r2SCAN gives hexagonal Mn₅Si₃ in P6₃/mcm a maximum local moment m_max of 3.25 Bohr magnetons, a μ0M of 1.62 T, a magnitude of the spin polarization at the Fermi level of 8 % and an energy change from FM to the most stable non-FM ordering of 88 meV per magnetic atom. In the lab, Mn5Si3 (P63/mcm) shows an ordered moment of 2.3 μB (for Mn, the largest of the sites' moments). PBE0 gives SrCaW₂O₈ in C2/m a calculated minimum vertical gap between the valence and conduction bands of 7.34 eV, a mass density of 4.76 g cm⁻³ and an E_compound − E_competing phases of 49 meV/atom. r2SCAN predicts that Ga₈As₇P(331) surface in F4̄3m (remark: may be polar) has a specific surface energy of 0.9 J m⁻². r²SCAN+rVV10 predicts that Rb₂GeCl₄(101) surface in Pnma has a specific surface energy of 0.2 J m⁻². r2SCAN gives Ca₅V₄O₁₅(101̄3) surface in P321 a specific surface energy of 0.5 J m⁻². r2SCAN predicts that Ba2Ac3As2S3 in I4/mmm has a V/N of 32 Å3/atom. HSE06 predicts that PbZr₂GeO₈ in I4̄2m has a calculated minimum vertical gap between the valence and conduction bands of 2.77 eV and a calculated Eg (with SOC) of 2.65 eV. r2SCAN gives the (14-50) surface of Gd3YO6 in R-3 a specific surface energy of 1.4 J m⁻². r2SCAN gives Rb₃AlO₃ in P2₁/c a magnetic moment per atom of 0.0 Bohr magnetons per atom. r2SCAN predicts that Na2Ra3HgAs2S2 in P-3m1 has a heat of formation of -1.3 eV atom⁻¹. r²SCAN+rVV10 gives NbPt₅Si(113) surface in P4/mmm a work function of 5.2 eV. r²SCAN+rVV10 gives Ba₂AuO₃ in Cmcm a mass density of 7.90 g cm⁻³, an E_compound − E_competing phases of -11 meV/atom and a cohesive energy (E_coh) of 4.93 eV atom⁻¹. r²SCAN+U predicts that Li₄MoO₅ in C2/c has a heat of formation of -2.3 eV atom⁻¹. PET-MAD, by classical dynamics at 300 K gives C40 NbSi2 in P6222 (temperature: 1600) a linear thermal expansivity at 300 K by molecular dynamics using a universal machine-learned force field of 10.3 10⁻⁶/K. r2SCAN gives Mn₁₅ReN₁₆ in Im3̄m a heat of formation of -0.5 eV atom⁻¹. r2SCAN predicts that Pt₇Cu₂(0001) surface in P3̄1m has a specific surface energy of 1.3 J m⁻². r²SCAN+rVV10 gives MgAl₄As₄Te(110) surface in Cmc2₁ a specific surface energy of 0.7 J m⁻². HSE06 gives LiAlGe₂P₄ in I4̄ a calculated minimum vertical gap between the valence and conduction bands of 2.06 eV and a calculated Eg (with SOC) of 1.98 eV. r2SCAN predicts that CsPt2Si2 in Fmmm has a shear modulus of 21 GPa and a tensile modulus of 54 GPa. HSE06 gives CsBiO(SO4) in P-1 a calculated band gap of 5.1 eV. r2SCAN gives the (011̄2) surface plane of MgNb₂O₆ (magnesium niobate) in P3̄ a specific surface energy of 0.7 J m⁻². r2SCAN gives Li₁₁Ti₂₄N₃₆ in P2/m a heat of formation of -1.6 eV atom⁻¹. the study of adsorption in HSE06+D4 (starting from r²SCAN's structures) predicts that the (001) surface of IrCu in P4/nmm has a CO adsorption energy (HSE06+D4) of -1.16 eV. r2SCAN gives Pt₂Zn(012) surface in Pnma a specific surface energy of 1.7 J m⁻².